{"formula": "hexagonal Ti2InC", "sg": "P63/mmc", "xc": "optB86b-vdW", "cell length a [Å]": 3.126, "cell length c [Å]": 14.072, "lab value": "a = 3.134, c = 14.077 Å (polycrystal, X-ray diffraction)"}
{"formula": "tetragonal Rb2Cu2TiS4", "sg": "P42/mcm", "xc": "B3LYP", "average volume per atom [Å³ per atom]": 25, "lab value": "volume = 22.95 Å³/atom (153 K, diffraction)"}
{"formula": "D022 VNi3", "sg": "I4/mmm", "xc": "OFR2", "net spin moment [μ_B/atom]": 0.0}
{"formula": "monoclinic NaVSi2O6", "sg": "C2/c", "xc": "r2SCAN+D3", "second-order elastic constant C33 [GPa]": 291, "second-order elastic constant C44 [GPa]": 69.1, "second-order elastic constant C66 [GPa]": 102}